Computed values

* SrLaPd5Ge2 in P4/mmm, No. 123: r2SCAN energy width ΔE of the hyperbolic window 0.00 eV, mean imaginary dielectric constant ε₂ due to interband transitions at wavelengths of 800 to 2500 nm 21
* Sc2Cu2Zn in Immm, No. 71: r2SCAN K0 97 GPa
* LaCu2SbAs in P4/nmm, No. 129: r2SCAN worst-axis ρ0λ 77.6 ×10⁻¹⁶ Ω m²
* TaNb14Pd in Cmmm, No. 65: r2SCAN plasma frequency 5.49 eV, √⟨v_F²⟩ 4.45 ×10⁵ m/s, resistivity–mean free path product (ρλ) 7.76 ×10⁻¹⁶ Ω m², minimum plasma frequency 4.85 eV, highest plasma frequency ωp in any direction 6.49 eV, resistivity scaling figure of merit ρλ for the best axis 5.66 ×10⁻¹⁶ Ω m²
* SrCaSb4 in Pm: r²SCAN+rVV10 Sb 5s orbital occupancy per atom 1.8, band center ε_5s − EF of occupied Sb states -9.56 eV, Sb 5p orbital occupancy per atom 3.8, band center ε_5p − EF of occupied Sb states -2.96 eV
* SrCu2GeS4 in I-42m, No. 121: r2SCAN mean atomic volume 20.4 Å^3/atom; vs expt.: SrCu2GeS4 (P32): volume 20.81 Å³/atom (diffraction)
* BaTeSe2 in P2/m, No. 10: r²SCAN+SOC valence-band spin splitting Δv 0.00 meV, linear-in-k valence-band spin-splitting parameter 0.00 eV Å, spin-orbit-induced spin splitting in the conduction band 0.00 meV, SOC-induced spin-splitting parameter α (conduction band) 0.00 eV Å
* Ta4Nb3W2 in C2/m, No. 12: r2SCAN distance between the nearest niobium and tungsten atoms 2.77 Å, distance between the nearest tantalum and tungsten atoms 2.79 Å, distance between the nearest tantalum and niobium atoms 2.84 Å
* Sr2ScMg3Sn4 in P-4m2, No. 115: r2SCAN electric field gradient Vzz at Sr 0.56 ×10²¹ V/m², ηQ(Sr) 0.90, Sr quadrupolar coupling constant CQ (absolute value) 4.10 MHz, highest pure quadrupole resonance frequency of strontium 0.635 MHz, electric field gradient Vzz at Sc 0.07 ×10²¹ V/m², ηQ(Sc) 0.00
* Ba3Zn2(BO3)3F in Pnma: r2SCAN hole effective mass along the b axis 13 mₑ, hole effective mass along the c axis 14 mₑ
* CsTl2BrF2 in P21/m, No. 11: r²SCAN+rVV10 hole effective mass along the b axis 2.2 mₑ, hole mass 8° off the bc-plane normal 2.8 mₑ, hole mass 8° off the c-axis 5.9 mₑ
* KCr3S3 in P63/m, No. 176: HSE06 calculated electronic band gap 1.87 eV
* Rb2Ga2O(PO4)2 in P-1, No. 2: r2SCAN electron DOS effective mass 0.51 mₑ, Nc at 300 K 9.3e+18 cm^-3, energy separation to the next conduction band 2.75 eV, hole mass 9.4 mₑ, DOS effective mass m*_DOS (holes) 13 mₑ, effective valence band density of states (300 K) 1.1e+21 cm^-3
* Ti2Ni4Al3 in P-3m1, No. 164: r2SCAN mean atomic volume 12.9 Å^3/atom
* NaZnP in P4/nmm: r2SCAN electron DOS effective mass 0.50 mₑ, Nc at 300 K 9e+18 cm^-3, energy separation to the next conduction band 0.46 eV, hole mass 0.45 mₑ, DOS effective mass m*_DOS (holes) 2.1 mₑ, effective valence band density of states (300 K) 7.4e+19 cm^-3
* KNaTaCl6 in P-31c, No. 163: r²SCAN+rVV10 distance between the nearest tantalum and chlorine atoms 2.42 Å, distance between the nearest sodium and chlorine atoms 2.76 Å, distance between the nearest potassium and chlorine atoms 3.07 Å
* Pt8Al2Si in C2/m, No. 12: r2SCAN electronic DOS at the Fermi energy 0.37 per eV per atom
* Sc2HfNbN4 in P2/m: r2SCAN R(450 nm) 22 %, R(550 nm) 67 %, R(633 nm) 76 %, R(650 nm) 77 %
* Ba3In3Sn in C2/m, No. 12: r2SCAN plasma frequency 2.00 eV, √⟨v_F²⟩ 3.36 ×10⁵ m/s, resistivity–mean free path product (ρλ) 42.9 ×10⁻¹⁶ Ω m², minimum plasma frequency 1.00 eV, highest plasma frequency ωp in any direction 3.12 eV, resistivity scaling figure of merit ρλ for the best axis 18.3 ×10⁻¹⁶ Ω m²
* Ti6Sn2As in P-62m, No. 189: r2SCAN imaginary dielectric function ε2 (interband only) at 0.5 eV 59, imaginary dielectric function ε2 (interband only) at 0.75 eV 53, imaginary dielectric function ε2 (interband only) at 1 eV 37, imaginary dielectric function ε2 (interband only) at 1.25 eV 37, imaginary dielectric function ε2 (interband only) at 1.5 eV 31, imaginary dielectric function ε2 (interband only) at 2 eV 14
* BaAl4O7 in Pnma: r2SCAN electric field gradient Vzz at Ba -15.2 ×10²¹ V/m², ηQ(Ba) 0.33, Ba quadrupolar coupling constant CQ (absolute value) 86.8 MHz, highest pure quadrupole resonance frequency of barium 44.1 MHz
* C13H11Cl2CuN3OS in P-1: r²SCAN+rVV10 formation energy per atom -0.15 eV atom⁻¹
* Y2Co2In in C2/c, No. 15: r2SCAN electric field gradient Vzz at Y 4.48 ×10²¹ V/m², ηQ(Y) 0.81, electric field gradient Vzz at Co 1.54 ×10²¹ V/m², ηQ(Co) 0.40, Co quadrupolar coupling constant CQ (absolute value) 15.6 MHz, highest pure quadrupole resonance frequency of cobalt 3.29 MHz
* C12H9BrCl3NO in P-1, No. 2: r²SCAN+rVV10 N quadrupolar coupling constant CQ (absolute value) 3.85 MHz, highest pure quadrupole resonance frequency of nitrogen 3.15 MHz, electric field gradient Vzz at Br 72.6 ×10²¹ V/m², ηQ(Br) 0.07, Br quadrupolar coupling constant CQ (absolute value) 542 MHz, highest pure quadrupole resonance frequency of bromine 271 MHz
* Fe5Pd6Cu in Immm, No. 71: r2SCAN electronic DOS at the Fermi energy 0.48 per eV per atom
* Sc8P4Se3 in C2/m, No. 12: r2SCAN unscreened intraband plasma energy 2.87 eV, minimum unscreened plasma energy over polarizations 2.62 eV, energy of the lowest-lying plasmon 17.89 eV, solar absorptance of an opaque sample 57 %, daylight transmission at 10 nm thickness 53 %, energy width ΔE of the hyperbolic window 0.00 eV
* ScZn4 in I4/mmm, No. 139: r2SCAN electronic DOS at the Fermi energy 0.49 per eV per atom
* ordered SnTe0.25Se0.75 in Pm, No. 6: r²SCAN+rVV10 elastic tensor component C46 19.0 GPa
* PtOF2 in Pca21: r²SCAN+rVV10 electric field gradient Vzz at O -21.6 ×10²¹ V/m², ηQ(O) 0.21, O quadrupolar coupling constant CQ (absolute value) 13.4 MHz, highest pure quadrupole resonance frequency of oxygen 3.98 MHz
* La2Fe9Al in Cmmm, No. 65: r2SCAN smallest iron–iron separation d_min 2.48 Å, distance between the nearest iron and aluminum atoms 2.57 Å, distance between the nearest lanthanum and iron atoms 3.02 Å
* HfFeRhGa in F-43m, No. 216: r2SCAN magnitude of the Fe spin magnetic moment with spin-orbit coupling 1.07 μ_B
* RbInHfF6 in P-31c: r2SCAN mean atomic volume 18.2 Å^3/atom